First-principles data

* monoclinic Hf2O6Th in C2/m: MACE-MPA-0 (machine-learned potential) bulk modulus 134 GPa
* trigonal Pb7Zr10 in P-31m: PET-OMat-S (machine-learned potential) energy of formation -0.3 eV/atom
* FeB-type titanium monosilicide, uniaxial strain ∥ [010]: -1.2%: PBE lattice constant a 6.569 Å, lattice constant b 3.603 Å, lattice constant c 5.015 Å, density 4.250 g/cm³, mean distance to the nearest neighbour 2.480 Å, shortest distance from Si to its first shell of neighbours 2.394 Å; vs expt.: TiSi (Pnma): a = 6.55, b = 3.64, c = 4.99 Å (published cell of synthetic TiSi, on the paper's own axes); unstrained TiSi (FeB type, Pnma): density = 4.34 g/cm³
* La3Ti2N3O4 in I-4m2, -4.5% biaxial strain in the (001) plane: CHGNet 0.3.0 (machine-learned potential) energy relative to the unstrained cell 39.55 meV/atom, mean in-plane stress, positive in tension -10.11 GPa
* tetragonal NiO3Sb in P4mm: PBEsol density of states within about 0.2 eV of the Fermi level 0.411 states/eV per atom
* Al2HfCN2 in I4/mmm: SevenNet-l3i5 (machine-learned potential) volume 10 Å³/atom
* Ge2SSe3Sn2, two-dimensional crystal, strained +1% along both in-plane axes: HSEsol (remark: doubtful) ionization energy 4.6 eV
* orthorhombic As2GaIn2P in Immm: PBEsol lattice constant a 3.854 Å, lattice constant b 5.525 Å, lattice constant c 11.63 Å, density 6.442 g/cm³, mean distance to the nearest neighbour 2.668 Å, shortest distance from In to its first shell of neighbours 2.690 Å
* HfPt3Si4 in Pm: PET-OMAD-S (machine-learned potential) volume 16 Å³/atom
* wurtzite zinc telluride: Stillinger-Weber (force field) volume 28 Å³/atom; vs expt.: volume = 27.59 Å³/atom (diffraction)
* KLaTi2O6 in Fm-3m: HSE06 calculated smallest direct gap 3.273 eV
* Ca2RuNbO6 in I4/m, on the lattice of Sr2RuNbO6: PBE density of states within about 0.2 eV of the Fermi level 0.393 states/eV per atom, spin polarisation near the Fermi level -94.07 %, largest spin moment on one atom 0.778 μB
* hexagonal ordered Hf0.5Zr0.5N in P-6m2, under biaxial strain of -2% in the (0001) plane: PBEsol strain normal to the (0001) plane 1.059 %
* tantalum diselenide (TaSe2), two-dimensional crystal: PBEsol (remark: without LO-TO splitting) top optical phonon 260 cm-1
* monoclinic Ag3Pd3Sn2 in Pm: PBEsol density of states within about 0.2 eV of the Fermi level 0.356 states/eV per atom
* TiO2 in Fm-3m, on the lattice of ZrO2: BLYP calculated smallest direct gap 1.405 eV; vs expt.: unstrained TiO2 (anatase, I41/amd): smallest direct gap = 3.5 eV
* tetragonal InLa2Ni2 in P4/mbm, shear strain of +1.12% between the [100] and [001] directions: LDA density of states within about 0.2 eV of the Fermi level 0.654 states/eV per atom
* tetragonal bismuth oxyselenide (Bi2O2Se) in I4/mmm: PW91 shear modulus (Hill average) 24.53 GPa, Young's modulus (Hill average) 66.25 GPa, elastic constant C11 141.9 GPa, elastic constant C12 62.86 GPa, elastic constant C13 38.30 GPa; vs expt.: Young's modulus = 59.9 GPa
* monoclinic As4MoNb in Cm, uniaxial strain ∥ [010]: +1.2%: r²SCAN volume 18 Å³/atom
* orthorhombic BCo4Sr in Pnma: PBE energy of formation 0.0 eV/atom
* Y2InN3 in C2/m: PET-OMat-S (machine-learned potential) volume 14 Å³/atom
* orthorhombic ordered Ge0.375Si0.625 in Amm2, under biaxial strain of +4.5% in the (001) plane, other dimensions fixed: Tersoff (force field) energy relative to the unstrained cell 48.91 meV/atom, mean in-plane stress, positive in tension 7.568 GPa
* K2NaAlF6 in Fm-3m, -1.5% biaxial strain in the (111) plane: LDA volume 12 Å³/atom; vs expt.: unstrained K2NaAlF6 (Fm-3m): volume = 13.36 Å³/atom (diffraction)
* cubic LaS6Ti2Y in Fm-3m: PBEsol density 4.316 g/cm³, mean distance to the nearest neighbour 2.507 Å, lattice constant a 9.260 Å, mean distance from the S site to its 2 nearest neighbours 2.315 Å
* orthorhombic AuCuSn2 in Pnnm, uniaxial strain ∥ [001]: -1%: LDA density of states within about 0.2 eV of the Fermi level 0.315 states/eV per atom, energy relative to the unstrained cell 0.259 meV/atom, uniaxial stress, positive in tension -0.558 GPa
* CoNi2Cu in C2/m, +1% biaxial strain in the (001) plane: EAM (force field) energy relative to the unstrained cell 1.669 meV/atom, mean in-plane stress, positive in tension 2.337 GPa
* rhombohedral InLa2LuO6 in R3: MACE-MPA-0 (machine-learned potential) shear modulus (Hill average) 43.67 GPa, Young's modulus (Hill average) 116.9 GPa, elastic constant C11 197.6 GPa, elastic constant C12 111.0 GPa, elastic constant C13 83.04 GPa, elastic constant C33 154.3 GPa
* ZnGeN2 in P-6m2, on the lattice of ZnSiN2: LDA density of states within about 0.2 eV of the Fermi level 0.273 states/eV per atom, mean Fermi velocity 4.360 10⁵ m/s
* hexagonal Fe4MnNb in P-6m2, under biaxial strain of +1% in the (0001) plane: PET-OMat-S (machine-learned potential) energy relative to the unstrained cell 1.652 meV/atom, mean in-plane stress, positive in tension 2.146 GPa
* L12 FeNi3 in Pm-3m, -1% biaxial strain in the (001) plane: EAM (force field) energy relative to the unstrained cell 2.677 meV/atom, mean in-plane stress, positive in tension -4.338 GPa
* trigonal AlAs3In2 in P3m1: revPBE+D3(BJ) elastic Debye temperature 271.0 K
* orthorhombic calcium iridate (CaIrO3) in Cmcm, under 12 GPa: optB88-vdW (remark: doubtful) volume 11 Å³/atom; vs expt.: CaIrO3 (Cmcm) at ambient pressure: volume = 11.34 Å³/atom (298 K, diffraction)